formula	space group	case	functional	remark	result	expt.
gallium aluminum antimonide Ga<sub>2</sub>AlSb<sub>3</sub>	I-4m2, #119	[100] axis strained uniaxially by +1.2%	PBEsol	-	E<sub>strain</sub> 0.965 meV per atom; axial stress under uniaxial loading (tensile positive) 0.929 GPa	-
silver oxide Ag<sub>3</sub>O	P-31m, #162	-	MS-B86bl	-	calculated electronic band gap 0.00 eV	-
Ru-Al compound RuAl<sub>5</sub>	P4/mmm, #123	-	PBEsol	-	bulk modulus B 101 GPa	-
Mg-Ti-Pd-In compound MgTiPdIn	P4mm, #99	using the MgTiCuIn cell parameters	PBEsol	-	D(E) averaged from about 0.2 eV below to about 0.2 eV above E<sub>F</sub> 0.893 states/eV per atom; ⟨v<sub>F</sub>⟩ 2.850 10⁵ m/s; free-carrier plasma energy averaged over all directions 4.130 eV; basal-plane Drude plasma energy ħω_p 3.794 eV; Drude ħω_p (c-axis component) 4.731 eV; ρ × λ (directional average) 11.80 10⁻¹⁶ Ω m²	-
Ca<sub>4</sub>N<sub>2</sub>Se	Cmcm, #63	-	PBEsol	-	directionally averaged hole effective mass (harmonic mean) 1.017 m_0; modulus of rigidity (Hill average) 38.57 GPa; Young's modulus (Voigt–Reuss–Hill average) 97.20 GPa; isotropic Poisson ratio (VRH) 0.260; polycrystalline P-wave velocity 6.006 km/s	-
palladium aluminum silicide PdAl<sub>4</sub>Si	P4/mmm, #123	-	PBEsol	doubtful; without LO-TO splitting	ω<sub>max</sub>(Γ) 329 cm⁻¹	-
molybdenum aluminum gallium antimonide Mo<sub>3</sub>AlGa<sub>2</sub>Sb<sub>3</sub>	Fmm2, #42	-	PET-OMAD-S (machine-learned potential)	-	atomic volume 16.9 Å^3/atom	-
Ca<sub>4</sub>TeSe<sub>3</sub>	R-3m, #166	-	r2SCAN+D3(BJ)-ATM+SOC	-	atomic volume 27.2 Å^3/atom	-
V<sub>2</sub>GeSi<sub>3</sub>	Amm2, #38	using the W<sub>2</sub>GeSi<sub>3</sub> cell parameters	LDA	-	D(E) averaged from about 0.2 eV below to about 0.2 eV above E<sub>F</sub> 0.458 states/eV per atom	-
YCuOTe	P4/nmm, #129	-	PET-OMAD-S (machine-learned potential)	without LO-TO splitting	ω<sub>max</sub>(Γ) 482 cm⁻¹	-
zirconium tin platinum sulfide Zr<sub>2</sub>Sn<sub>2</sub>PtS<sub>10</sub>	P-3m1, #164	under 1 GPa pressure	r2SCAN+D3(BJ)	-	volume strain ε<sub>V</sub> -2.905 %	-
Sb6WO12	R-3	-	r2SCAN+D3(BJ)	doubtful	directionally averaged hole effective mass (harmonic mean) 1.231 m_0	-
calcium yttrium tin oxide CaY<sub>2</sub>SnO<sub>6</sub>	R3, #146	biaxially strained by +4.5% in the (10-10) plane	PBEsol	-	atomic volume 14.5 Å^3/atom	-
Pt-Li compound Pt<sub>3</sub>Li<sub>2</sub>	P-3m1, #164	using the Pt<sub>3</sub>Ag<sub>2</sub> cell parameters	PBEsol	-	phonon-limited basal-plane resistivity at room temperature 5.999 μΩ·cm; ρ<sub>ph</sub>(300 K) along c 390.6 μΩ·cm; e-ph coupling constant 0.365; electron mean free path λ (300 K) 13.79 nm	-
PbO2	C2/m	at 12 GPa	HSE06	-	atomic volume 11.5 Å^3/atom	PbO2 (P42/mnm) at ambient pressure: volume 13.87 Å³/atom (diffraction)
hcp lithium	-	-	r2SCAN	-	atomic volume 21.1 Å^3/atom	volume 21.34 Å³/atom (78 K, diffraction)
TlIn<sub>3</sub>H<sub>4</sub>Te<sub>4</sub>	P1, #1	-	HSE06+D3(BJ)	-	conduction-band effective mass 0.30 m_0	-
Na2YBiTe4	P2/m	-	HSE06	-	atomic volume 32.3 Å^3/atom	-
Zr-Nb-Mn compound ZrNb<sub>2</sub>Mn	Immm, #71	-	r2SCAN	-	D(E) averaged from about 0.2 eV below to about 0.2 eV above E<sub>F</sub> 0.719 states/eV per atom; ⟨v<sub>F</sub>⟩ 4.313 10⁵ m/s	-
Ti<sub>4</sub>Pt<sub>4</sub>Ge<sub>3</sub>Si	Pmm2, #25	-	PBEsol	-	directionally averaged hole effective mass (harmonic mean) 0.674 m_0; modulus of rigidity (Hill average) 66.61 GPa; Young's modulus (Voigt–Reuss–Hill average) 176.8 GPa; isotropic Poisson ratio (VRH) 0.327; polycrystalline P-wave velocity 5.129 km/s	-
lithium gold arsenide Li<sub>2</sub>AuAs	P6<sub>3</sub>/mmc, #194	-	PBEsol	without LO-TO splitting	ω<sub>max</sub>(Γ) 418 cm⁻¹	-
Zn-Sc-In compound ZnSc<sub>2</sub>In	Pmmm, #47	-	r2SCAN	-	D(E) averaged from about 0.2 eV below to about 0.2 eV above E<sub>F</sub> 0.657 states/eV per atom; ⟨v<sub>F</sub>⟩ 3.186 10⁵ m/s; free-carrier plasma energy averaged over all directions 3.312 eV; ρ × λ (directional average) 17.35 10⁻¹⁶ Ω m²	-
zinc hafnium nitride ZnHfN<sub>2</sub>	I-42d, #122	-	LDA	-	atomic volume 12.9 Å^3/atom	-
LaYAgZn	F-43m	-	SOGGA	-	C44 34.26 GPa; isotropic Poisson ratio (VRH) 0.329; polycrystalline P-wave velocity 3.706 km/s; polycrystalline transverse sound velocity 1.869 km/s; θ<sub>D</sub>^el 216.0 K	-